DFT results

Crystal & Space group & Case & Theory & Remark & Result & measured \\
\hline
orthorhombic molybdenum hexafluoride & - & - & evGW0@r2SCAN & - & calculated Eg (direct) 8.194 eV & - \\
Mn5In & Cmmm & +2% strain applied along the [010] axis & BEEF-vdW & - & near-Fermi-level density of states (DOS, window half-width ≈ 0.2 eV) 0.981 states/eV per atom; spin polarization near the Fermi level -0.97 %; largest local spin magnetic moment μ_spin 3.117 μB & - \\
HfZr & P-6m2 & (0001) in-plane biaxial strain of +2% & SevenNet-l3i5 (machine-learned potential) & - & cell volume per atom 23 Å³/atom & - \\
Sr3WS6 & C2/m & - & PBEsol & - & threshold energy for strong absorption (10 per micrometer) 0.752 eV; reflectance (589 nm) 28.73 %; 589 nm refractive index 1.815; imaginary refractive index (589 nm) 1.504; 193 nm refractive index 1.981; imaginary refractive index (193 nm) 1.787 & - \\
Nb2SbO7F & Cmmm & - & RS-DDH & - & calculated Eg (direct) 3.924 eV & - \\
SrCd2Sn2 & P2_1/m & in the SrZn2Sn2 lattice & LDA & - & near-Fermi-level density of states (DOS, window half-width ≈ 0.2 eV) 0.160 states/eV per atom & - \\
GeSb2Te4 & - & sheet, +2% uniaxial strain along a shortest lattice vector & r2SCAN & - & hole effective mass mh* harmonically averaged over directions 0.225 m_0 & - \\
BaAl2In2O7 & P6_3/m & pressure: 4.5 GPa & AM05 & - & calculated Eg (direct) 3.306 eV & - \\
Rh5Pt & Cmmm & - & SevenNet-0 (machine-learned potential) & - & cell volume per atom 14 Å³/atom & - \\
tantalum monoxide & P4/nmm & - & RPA@r2SCAN & - & enthalpy of formation -1.8 eV atom⁻¹ & - \\
Li2MoSe4 & Fd-3m & - & vdW-DF-C09 & - & bulk modulus B 30 GPa & - \\
chalcopyrite silver aluminum diselenide & - & (001) in-plane biaxial strain of +1% & r2SCAN+D4 & - & calculated bandgap 1.8 eV & unstrained AgAlSe2 (I-42d): band gap = 2.55 eV \\
Pd2CuSn & P4/mmm & - & r2SCAN & - & cell volume per atom 15 Å³/atom & - \\
Ni2Mo2AgCu3 & P4mm & in the Ti2Mo2AgCu3 lattice & PBEsol & - & near-Fermi-level density of states (DOS, window half-width ≈ 0.2 eV) 1.060 states/eV per atom & - \\
Mn12Ge5 & R32 & - & BEEF-vdW & doubtful & magnetization M 1.0 μB per atom & - \\
BaAl2TiO6 & R32 & - & MACE-MPA-0 (machine-learned potential) & - & enthalpy of formation -2.8 eV atom⁻¹ & - \\
Mg2CdY3Cu3 & Amm2 & (001) in-plane biaxial strain of -0.75% & PBEsol & - & cell volume per atom 20 Å³/atom & - \\
Zr2NiSbP & P63/mmc & - & r2SCAN & - & unit-cell parameter a 3.840 Å; unit-cell parameter c 14.43 Å; ρ 7.097 g/cm^3; ⟨dNN⟩ 2.593 Å; shortest Sb–X distance (X in the first shell) 2.906 Å; distance from Sb to its farthest first-shell neighbor 2.906 Å & - \\
Pt5PdZn4 & P4/mmm & - & r2SCAN & - & enthalpy of formation -0.5 eV atom⁻¹ & - \\
Ca2Rh & Fm-3m & - & PBEsol & - & calculated bandgap 0.0 eV & - \\
C8H18As2O4 & C2/m & - & HSE06+D3 & doubtful: two programs disagree under rVV10 & unit-cell parameter a 13.06 Å & - \\
LiMgAsO4 & I-4 & - & r2SCAN & - & cell volume per atom 13 Å³/atom & - \\
Y6ScInN8 & P2/m & - & r2SCAN & - & shortest Sc–X distance (X in the first shell) 2.336 Å; distance from Sc to its farthest first-shell neighbor 2.351 Å & - \\
La4Pd3Rh & P-1 & +2% biaxial strain in the (001) plane & HSE06 & - & calculated bandgap 0.0 eV & - \\
BaCoO2 & Cmme & (010) in-plane biaxial strain of +0.75% & PBEsol+DMFT & - & largest long-lived d-shell local moment in the paramagnetic state 2.865 μB; largest unscreened (instantaneous) d-shell local moment 2.893 μB & - \\
SrCa3Ru2Ga2 & Cm & shear strain of +2.25% between the [010] and [100] directions & SG4 & - & near-Fermi-level density of states (DOS, window half-width ≈ 0.4 eV) 0.683 states/eV per atom & - \\
AgAu4Sn & F-43m & - & LDA & without LO-TO splitting & highest phonon wavenumber at q = 0 (without LO–TO splitting) 258 cm⁻¹ & - \\
B1 tantalum monocarbide & - & -0.8% strain applied along the [110] axis & r2SCAN & - & cell volume per atom 11 Å³/atom & unstrained TaC (Fm-3m): volume = 11.04 Å³/atom (diffraction) \\
aluminum tetraoxycarbide & Cmc2_1 & (001) in-plane biaxial strain of -1% & r2SCAN & doubtful & hole effective mass mh* harmonically averaged over directions 5.067 m_0 & - \\
Mo2PtS6 & C2/m & pressure: 6 GPa & r2SCAN+D3(BJ) & - & near-Fermi-level density of states (DOS, window half-width ≈ 0.2 eV) 0.274 states/eV per atom & - \\
AgZn5 & Cmmm & (001) in-plane biaxial strain of +2.4% & PET-OMat-S (machine-learned potential) & - & ΔE vs. the undeformed cell 1.486 meV per atom; average in-plane stress (σxx + σyy)/2 (tensile > 0) 0.676 GPa & - \\
CoCu5Pd3 & Imm2 & - & r2SCAN & - & calculated bandgap 0.0 eV & - \\